Simulation summary

Compound  Space group  lab value  Functional  Remark  Result
SrCaMgIrO6  P1  -  DFT-r2SCAN  -  maximum atomic magnetic moment μ_max 1.11 μB; magnetization 0.00 T; energy change from FM to the most stable non-FM ordering -70 meV per magnetic atom
K2MnSiO5  P21  -  r2SCAN+U  -  maximum atomic magnetic moment μ_max 2.50 μB; magnetization 0.00 T; energy change from FM to the most stable non-FM ordering -78 meV per magnetic atom
FeAlO3  Pna21  saturation moment per atom 0.08 μB (orthorhombic, powder, approximate, spontaneous magnetization per Fe)  r2SCAN+U  -  maximum atomic magnetic moment μ_max 3.86 μB; magnetization 0.00 T; energy change from FM to the most stable non-FM ordering -174 meV per magnetic atom
FeVSbO6  P42nm  -  DFT-r2SCAN  -  maximum atomic magnetic moment μ_max 3.89 μB; magnetization 0.00 T; energy change from FM to the most stable non-FM ordering -41 meV per magnetic atom
Ba2Ca2Fe4O9 (barium calcium iron oxide)  P4/mmm  -  DFT-r2SCAN  -  maximum atomic magnetic moment μ_max 3.55 μB; magnetization 0.00 T; energy change from FM to the most stable non-FM ordering -146 meV per magnetic atom
Mn7MoO12  R3m  -  DFT-r2SCAN  -  maximum atomic magnetic moment μ_max 4.26 μB; magnetization 0.00 T; absolute spin polarisation at the Fermi level 0.0 %; energy change from FM to the most stable non-FM ordering -9 meV per magnetic atom
PrFeO3 (praseodymium iron oxide)  I4/mmm  PrFeO3 (Pnma): saturation magnetisation 0.0071 T (weak ferromagnetism of canted antiferromagnet)  DFT-r2SCAN  4f moments left out  maximum atomic magnetic moment μ_max 3.78 μB; magnetization 0.00 T; energy change from FM to the most stable non-FM ordering -332 meV per magnetic atom
Fe-Co-Be compound FeCo2Be  Fm-3m  -  DFT-PBEsol  -  maximum atomic magnetic moment μ_max 2.40 μB; magnetization 1.29 T; absolute spin polarisation at the Fermi level 10 %; energy change from FM to the most stable non-FM ordering 107 meV per magnetic atom
Ba2CoNbO6 (barium cobalt niobium oxide)  I4/mmm  -  r2SCAN+U  -  maximum atomic magnetic moment μ_max 2.98 μB; magnetization 0.00 T; energy change from FM to the most stable non-FM ordering -29 meV per magnetic atom
Al3V5O12 (aluminum vanadium oxide)  P1  -  r2SCAN+U  -  maximum atomic magnetic moment μ_max 1.54 μB; magnetization 0.00 T; energy change from FM to the most stable non-FM ordering -2 meV per magnetic atom
Rb2FeI3Br  P2  -  r2SCAN+U  the magnetic order is undecided  maximum atomic magnetic moment μ_max 3.60 μB; magnetization 0.13 T; energy change from FM to the most stable non-FM ordering 0.0 meV per magnetic atom
LiUOsO6 (lithium uranium osmium oxide)  P-31c  -  r2SCAN+U  -  maximum atomic magnetic moment μ_max 1.26 μB; magnetization 0.00 T; energy change from FM to the most stable non-FM ordering -27 meV per magnetic atom
Co-Pd compound CoPd  I41/amd  CoPd (alloy, Fm-3m): ordered moment 2 μB (for Co, neutron diffuse scattering), saturation moment per atom 1.165 μB (magnetic induction)  DFT-r2SCAN  -  maximum atomic magnetic moment μ_max 2.18 μB; magnetization 1.03 T; absolute spin polarisation at the Fermi level 65 %; energy change from FM to the most stable non-FM ordering 96 meV per magnetic atom
Li-Co-Sn compound LiCoSn4  I4/mcm  -  DFT-r2SCAN  -  maximum atomic magnetic moment μ_max 0.73 μB; magnetization 0.00 T; absolute spin polarisation at the Fermi level 0.0 %; energy change from FM to the most stable non-FM ordering -2 meV per magnetic atom
SrN2 (strontium nitride)  I4/mmm  -  DFT-r2SCAN  -  maximum atomic magnetic moment μ_max 0.27 μB; magnetization 0.00 T; energy change from FM to the most stable non-FM ordering -65 meV per magnetic atom
Co-Ni compound Co4Ni  P4/mmm  Ni0.2Co0.8 (alloy, hcp, P63/mmc): saturation magnetisation 1.635 T  DFT-r2SCAN  -  maximum atomic magnetic moment μ_max 2.07 μB; magnetization 1.78 T; absolute spin polarisation at the Fermi level 70 %; energy change from FM to the most stable non-FM ordering 52 meV per magnetic atom
NH4MnAs3S6  R3  -  DFT-r2SCAN  -  maximum atomic magnetic moment μ_max 4.31 μB; magnetization 0.00 T; energy change from FM to the most stable non-FM ordering -3 meV per magnetic atom
LiCuMn2O8(O2)  P1  -  DFT-PBE  -  maximum atomic magnetic moment μ_max 0.56 μB; magnetization 0.08 T; energy change from FM to the most stable non-FM ordering 0.0 meV per magnetic atom
KPtO2 (potassium platinum oxide)  Cmcm  -  DFT-r2SCAN  -  maximum atomic magnetic moment μ_max 0.26 μB; magnetization 0.00 T; energy change from FM to the most stable non-FM ordering -22.3 meV per magnetic atom
TaCrP  P-62m  -  DFT-r2SCAN  -  maximum atomic magnetic moment μ_max 1.69 μB; magnetization 0.12 T; absolute spin polarisation at the Fermi level 13 %; energy change from FM to the most stable non-FM ordering -35 meV per magnetic atom
PaNiGe (protactinium nickel germanide)  Pnma  -  DFT-r2SCAN  -  maximum atomic magnetic moment μ_max 0.49 μB; magnetization 0.19 T; absolute spin polarisation at the Fermi level 16 %; energy change from FM to the most stable non-FM ordering 14 meV per magnetic atom
Cu5Au2O8 (copper gold oxide)  Immm  -  DFT-r2SCAN  -  maximum atomic magnetic moment μ_max 0.66 μB; absolute spin polarisation at the Fermi level 98 %
Ag5Zn2Fe3O10 (silver zinc iron oxide)  C2/m  -  PBE+U  -  maximum atomic magnetic moment μ_max 3.82 μB; magnetization 0.18 T; absolute spin polarisation at the Fermi level 28 %; energy change from FM to the most stable non-FM ordering -15 meV per magnetic atom
TiFeB4 (titanium iron boride)  P6/mmm  -  DFT-r2SCAN  -  maximum atomic magnetic moment μ_max 2.17 μB; magnetization 0.49 T; absolute spin polarisation at the Fermi level 77 %; energy change from FM to the most stable non-FM ordering 51 meV per magnetic atom